First-principles data

1. triclinic Ti13Mo13Si2C24 (P1), distant pair: r²SCAN+SOC (remark: doubtful: the cells may differ in a second way, such as a distortion that only some of them made, so their differences needn't come from the stated change) density of electronic states g(E) within roughly 0.4 eV on either side of the Fermi level 0.112 states/eV per atom
2. orthorhombic KNaBi2Ti4O12 (Amm2), substitutional germanium impurity at the bismuth site (site 2 of 2), 1 in every 4 substituted: TASK total spin magnetic moment of the cell 1 Bohr magnetons, largest single-site spin moment (m_max) 0.417 Bohr magnetons
3. monoclinic Cs2BaCd2O4 (C2/m), (010)-oriented surface, t_film = 4.0 Å: rVV10 E_vac − E_VBM 3.3 eV
4. rhombohedral Cd7STe6 (R3m), neutral tellurium antisite on the cadmium site (site 5 of 7), 42-site supercell, all Δμ = 0 relative to the elemental phases: SevenNet-l3i5+D3(BJ) (machine-learned potential) formation enthalpy 1.4 eV
5. monoclinic InAl2Ga3Se5S (Cm): LDA directionally averaged hole effective mass (harmonic mean) 0.300 m_e
6. rhombohedral potassium niobate: SevenNet-0+D3(BJ) (machine-learned potential) volume 13 Å³ per atom [lab value: KNbO3 (P4mm): volume = 12.98 Å³/atom (diffraction)]
7. ullmannite-type IrSbSe (P213), (001)-oriented surface, t_film = 6.2 Å: HSE12 E_vac − E_VBM 5.4 eV
8. trigonal Ba2Pt3Zn6 (P31m), neutral hydrogen at an interstitial site, 33-site supercell, all Δμ = 0 relative to the elemental phases: HSE06 (remark: doubtful: it includes the strain energy of another functional's geometry) formation enthalpy -0.2 eV